First-principles data

* příbramite (copper antimony diselenide) [Pnma, #62]: r2SCAN+rVV10 volume 23.5 Å3/atom
* Rh₃Ce [Pm3̄m, #221]: PBE volume 16.7 Å3/atom; vs experiment: volume = 16.28 Å³/atom (diffraction)
* Gd₃O₄Cl [R3̄m, #166]: r2SCAN volume 16.6 Å3/atom
* IrLu₂Li [Fm3̄m, #225]: r2SCAN volume 19.3 Å3/atom
* NbGeB [Cmcm]: r2SCAN+rVV10 volume 12.5 Å3/atom
* tetragonal BiOCl [P4/nmm]: r2SCAN+rVV10 volume 18.6 Å3/atom; vs experiment: volume = 18.52 Å³/atom (diffraction)
* ordered SrMg₀.₅Zn₀.₅F₄ [Cm, #8]: r2SCAN+rVV10 volume 13.3 Å3/atom
* defect chalcopyrite mercury selenogallate: HSE06+D3 volume 24.7 Å3/atom
* HfMg₂B₄ [R3̄m, #166]: r2SCAN volume 11.5 Å3/atom
* LiRu2Al3 [Cmmm]: r2SCAN+rVV10 volume 13.4 Å3/atom
* Li2HfTeO6 [R3]: r2SCAN volume 10.6 Å3/atom
* Ba2Ru2HgAs2 [Amm2]: r2SCAN+rVV10 volume 26.0 Å3/atom